DFT results

With DFT-r2SCAN, we obtain for orthorhombic Ba$_{2}$SrTi$_{3}$O$_{9}$ (Amm2, #38) ((010) biaxial strain, ε$_{∥}$ = -4.5%, ε$_{⊥}$ = 0) an electron effective mass of 0.57 m_0.
Calculations on 2H-niobium disulphide with optPBE-vdW yield a DOS within ~0.2 eV of E$_{F}$ of 0.952 states/eV per atom, a Voigt–Reuss–Hill shear modulus of 20.07 GPa, an isotropic Young's modulus in the Voigt–Reuss–Hill (VRH) scheme of 52.41 GPa, an energy per atom referenced to the R3m structure of 1.77 meV/atom and a polycrystalline Poisson's ratio ν (Hill average) of 0.306.
With optPBE-vdW, we obtain for Pb2CdSnSe4 (P3m1) an orientationally averaged effective hole mass (harmonic average) of 0.586 m_0.
Calculations on tetragonal Rh$_{4}$Co$_{5}$ (I4/mmm, #139) with PET-OMat-S (machine-learned potential) yield a wavenumber of the lowest-lying optical phonon at the Brillouin zone centre (negative if imaginary) of 127.3 cm-1.
With rev-vdW-DF2, we obtain for trigonal ZrPt$_{4}$S$_{7}$Se$_{3}$ (P3m1, #156) a heat of formation of -0.66 eV atom⁻¹.
Calculations on orthorhombic TaCu$_{2}$ (Immm, #71) (using the VCu$_{2}$ cell parameters) with DFT-PBEsol yield a mean nearest-neighbour (NN) spacing of 2.444 Å and a mean Ta-site bond distance (CN = 12) of 2.564 Å.
Calculations on rhombohedral MgB$_{2}$GeO$_{6}$ (R$\bar{3}$, #148) with DFT-PBEsol yield a volume of 8.8 Å3/atom.
Calculations on monoclinic BaSrGeAs$_{2}$ (P2$_{1}$, #4) ((001) plane strained biaxially by +0.75%) with MACE-MPA-0 (machine-learned potential) yield a volume of 30.6 Å3/atom.
With MACE-MPA-0 (machine-learned potential), we obtain for rhombohedral GeSnO$_{3}$ (R3m, #160) a volume of 14.4 Å3/atom.
With rMS-RPBEl, we obtain for cubic VReFe$_{4}$ (F$\bar{4}$3m, #216) (remark: doubtful) a theoretical E$_{g}$ of 0.00 eV.
Calculations on Ca2Sc3S6 (C2/m) with MACE-MPA-0 (machine-learned potential) yield a B$_{0}$ of 59 GPa.
With r²SCAN+rVV10, we obtain for C8H6BrN3O2 (P-1) (remark: doubtful: the cell isn't fully relaxed) an orientationally averaged effective hole mass (harmonic average) of 2.474 m_0.
With DFT-PBEsol, we obtain for monoclinic MnFeB$_{8}$ (P2/m, #10) a heat of formation of -0.28 eV atom⁻¹.
With DFT-HSE06, we obtain for trigonal disodium hexafluorozirconate (P$\bar{3}$1m, #162) a theoretical E$_{g}$ of 9.37 eV.
Calculations on monoclinic Pb$_{2}$BiTaO$_{6}$ (C2/m, #12) with DFT-PBEsol yield a theoretical E$_{g}$ (direct) of 2.099 eV.
Experimentally, KCoF3 (perovskite, Pm-3m) has a density of 3.82 g/cm³. With DFT-r2SCAN, we obtain for tetragonal potassium cobalt trifluoride (P4/mmm, #123) an a-axis length of 4.019 Å, a lattice constant c of 4.061 Å, a density ρ of 3.924 g/cm³ and a mean nearest-neighbour (NN) spacing of 2.180 Å.
With DFT-PBEsol, we obtain for Lu3In5 (Cmmm) (on the lattice of Sc3In5) a DOS within ~0.2 eV of E$_{F}$ of 0.457 states/eV per atom, a Voigt–Reuss–Hill shear modulus of 44.95 GPa, an isotropic Young's modulus in the Voigt–Reuss–Hill (VRH) scheme of 115.7 GPa, a polycrystalline Poisson's ratio ν (Hill average) of 0.287, a longitudinal wave speed c$_{L}$ in a polycrystal of 3.795 km s⁻¹ and a polycrystalline transverse sound velocity of 2.075 km s⁻¹.
Experimentally, LaOs2 (Fd-3m) has a volume of 19.29 Å³/atom (diffraction). With PBEsol+U, we obtain for C15 LaOs2 (Fd-3m) a volume of 18.7 Å3/atom.
With DFT-PBEsol, we obtain for CrAlF6 (P4/mmm) (P4/mmm order with 33% unlike pairs) a largest single-site spin moment (m$_{max}$) of 2.444 μB and a relative energy E$_{rel}$ (reference: Fm$\bar{3}$m ordering) of 18.59 meV/atom.
With DFT (LDA), we obtain for monoclinic BaVI$_{4}$ (P2/m, #10) (remark: doubtful: it includes the strain energy of another functional's geometry) a heat of formation of -1.29 eV atom⁻¹.
Calculations on hexagonal NaAlAsH (P6$_{3}$mc, #186) with DFT-PBEsol yield an elastic tensor component C$_{33}$ of 41.36 GPa, an elastic tensor component C$_{44}$ of 20.22 GPa, a polycrystalline Poisson's ratio ν (Hill average) of 0.224, a longitudinal wave speed c$_{L}$ in a polycrystal of 4.998 km s⁻¹, a polycrystalline transverse sound velocity of 2.980 km s⁻¹ and a Debye temperature Θ$_{D}$ from the average sound velocity of 371.4 K.
Calculations on orthorhombic Ba$_{3}$ZrTi$_{2}$O$_{9}$ (Amm2, #38) (6 GPa) with r²SCAN+rVV10 yield a theoretical E$_{g}$ of 2.56 eV.
With optB88-vdW, we obtain for C17H10N5O8Te4 (P-1) (remark: doubtful: it includes the strain energy of another functional's geometry) a heat of formation of -0.07 eV atom⁻¹.
With DFT-PBEsol, we obtain for orthorhombic Mn$_{4}$Co$_{3}$Al (Immm, #71) a volume of 10.9 Å3/atom.
Calculations on rhombohedral BiZnPTe (R$\bar{3}$m, #166) with rev-vdW-DF2 yield a heat of formation of -0.12 eV atom⁻¹.
Measurements on unstrained GeO2 (rutile, P42/mnm) find a band gap of 4.6 eV (single crystal, spectroscopic ellipsometry). With DFT-HSE06, we obtain for alpha-cristobalite germanium oxide (P4$_{1}$2$_{1}$2, #92) ((100) plane strained biaxially by +0.8%) a theoretical E$_{g}$ of 5.55 eV.
Calculations on tetragonal RuFe$_{2}$ZnC (P4/mmm, #123) with DFT-PBEsol yield a heat of formation of 0.01 eV atom⁻¹.
Calculations on monoclinic Ca$_{2}$Sn$_{3}$O$_{8}$ (C2/m, #12) with WC (remark: doubtful: it includes the strain energy of another functional's geometry) yield a heat of formation of -2.21 eV atom⁻¹.
With PET-MAD-S 1.6 (machine-learned potential), we obtain for cubic Au$_{2}$CuIn (Fm$\bar{3}$m, #225) a Voigt–Reuss–Hill shear modulus of 6.86 GPa, an isotropic Young's modulus in the Voigt–Reuss–Hill (VRH) scheme of 20.18 GPa, an elastic tensor component C$_{11}$ of 117.6 GPa, an elastic tensor component C$_{12}$ of 116.7 GPa, an elastic tensor component C$_{44}$ of 20.68 GPa and a polycrystalline Poisson's ratio ν (Hill average) of 0.471.
Calculations on Sn5Pb4Si3 (P3m1) (-1.5% biaxial strain in the (11-20) plane) with DFT-PBEsol yield a DOS within ~0.4 eV of E$_{F}$ of 0.242 states/eV per atom, an E$_{strained}$ − E$_{unstrained}$ of 3.304 meV/atom and a half-trace of the in-plane stress tensor (compression negative) of -1.130 GPa.
With EAM (force field), we obtain for tetragonal Ag$_{7}$Cu (I4/mmm, #139) a volume of 16.6 Å3/atom.
Calculations on monoclinic Sr$_{2}$GeS$_{3}$ (C2/c, #15) with SOGGA (remark: doubtful: it includes the strain energy of another functional's geometry) yield a heat of formation of -1.45 eV atom⁻¹.